{"formula": "proustite (Ag3AsS3)", "xc": "DFT (r2SCAN)", "formation energy per atom [eV atom⁻¹]": -0.17, "measured": "formation enthalpy = -111 kJ/mol (by high-temperature calorimetry)"}
{"formula": "Pr2CoAlO6", "sg": "P2/c, No. 13", "xc": "DFT (r2SCAN)", "remark": "4f moments left out", "magnetization M [μ_B/atom]": 0.00}
{"formula": "CaNiMn2O5", "sg": "P21/m", "xc": "DFT (r2SCAN)", "mean atomic volume [Å³/atom]": 10.5}
{"formula": "SrHfSiO5", "sg": "C2/c, No. 15", "xc": "DFT (r2SCAN)", "formation energy per atom [eV atom⁻¹]": -3.46}
{"formula": "VFe3Si2", "sg": "P-3m1", "xc": "DFT (r2SCAN)", "formation energy per atom [eV atom⁻¹]": -0.32}
{"formula": "LiMoO2", "sg": "R-3m", "case": "element: Mo", "xc": "PBEsol+U+V (U and V by linear response)", "maximum atomic moment m_max within PBEsol+U+V [μ_B]": 1.67}
{"formula": "Ba3UN4", "sg": "Fmm2, No. 42", "xc": "r2SCAN+rVV10", "shear modulus μ [GPa]": 24, "modulus of elasticity in tension [GPa]": 65}
{"formula": "Cs4Br2ClF", "sg": "I4/mmm", "xc": "r2SCAN+rVV10", "mean atomic volume [Å³/atom]": 34.0}
{"formula": "TlSnCl2F", "sg": "Imm2, No. 44", "xc": "r2SCAN+rVV10", "mean atomic volume [Å³/atom]": 25.3}
{"formula": "MgNiCrO4", "sg": "Imma, No. 74", "xc": "DFT (r2SCAN)", "volumetric mass density [g/cc]": 4.66, "cohesive energy Ec [eV atom⁻¹]": 5.16, "DOS at the Fermi level [per eV per atom]": 0.45}
{"formula": "Zr3CoZn2", "sg": "P4/mmm", "case": "no spin", "xc": "DFT (r2SCAN)", "volumetric mass density [g/cc]": 7.34, "cohesive energy Ec [eV atom⁻¹]": 4.36, "DOS at the Fermi level [per eV per atom]": 0.48}
{"formula": "antifluorite Rb2O", "xc": "hybrid DFT (HSE06)", "calculated smallest direct band-gap energy Eg,dir [eV]": 3.29, "volumetric mass density [g/cc]": 3.99, "E_hull (compound itself excluded from the hull) [meV per atom]": -78, "measured": "density = 4 g/cm³ (cubic, 298 K)"}
{"formula": "YTiSi", "sg": "P4/nmm, No. 129", "case": "no spin", "xc": "r2SCAN+D4", "volumetric mass density [g/cc]": 4.46, "DOS at the Fermi level [per eV per atom]": 0.97}
{"formula": "RbNa2Zn3As3", "sg": "P6_3/mcm, No. 193", "xc": "hybrid DFT (HSE06)", "calculated bandgap [eV]": 1.04}
{"formula": "NaAgPb2F6", "sg": "R3, No. 146", "xc": "r2SCAN+rVV10", "K0 [GPa]": 44}
{"formula": "RaPtBi", "sg": "P-6m2, No. 187", "xc": "r2SCAN+rVV10", "mean atomic volume [Å³/atom]": 32.4}
{"formula": "Ni2H", "sg": "P4/nmm, No. 129", "xc": "DFT (r2SCAN)", "maximum magnetic moment on an individual atom [μ_B]": 0.76, "spontaneous magnetization [T]": 0.40, "Fermi-level spin polarization magnitude [%]": 65, "FM stabilisation energy against the most favourable competing order [meV per magnetic atom]": 5}
{"formula": "Mg6O5(OH)2", "sg": "R-3m", "xc": "r2SCAN+rVV10", "K0 [GPa]": 117}
{"formula": "Ta4Ni3P", "sg": "I4/mcm, No. 140", "xc": "DFT (PBE)", "mean atomic volume [Å³/atom]": 14.6}
{"formula": "V2Se", "sg": "P4/nmm, No. 129", "xc": "DFT (r2SCAN)", "remark": "the magnetic order is undecided", "magnetization M [μ_B/atom]": 0.00}
{"formula": "K4Hf3Sn2S10", "sg": "P-1, No. 2", "xc": "hybrid DFT (HSE06)", "calculated smallest direct band-gap energy Eg,dir [eV]": 1.74}
{"formula": "BaNi2P2", "sg": "I4/mmm, No. 139", "xc": "DFT (r2SCAN)", "shear modulus μ [GPa]": 41, "modulus of elasticity in tension [GPa]": 104}
{"formula": "RbHfNF2", "sg": "I4/mmm, No. 139", "xc": "DFT (PBE)", "magnetization M [μ_B/atom]": 0.00}
{"formula": "CaBe2N2", "sg": "P-3m1, No. 164", "case": "compare: structure", "xc": "DFT (PBEsol)", "volume calculated with the PBEsol functional [Å³/atom]": 8.99, "E_form at the PBEsol level [eV atom⁻¹]": -1.130, "measured": "CaBe2N2 (I4/mcm): volume = 10.64 Å³/atom (diffraction)"}